Computed values

## GaAlO$_{3}$ [R3c, rhombohedral], at 10 GPa
HSE06@PBE results
computed band gap: 6.16 eV
experimental value: GaAlO3 (alloy, R-3c): band gap = 6.45 eV (film, XPS energy-loss onset)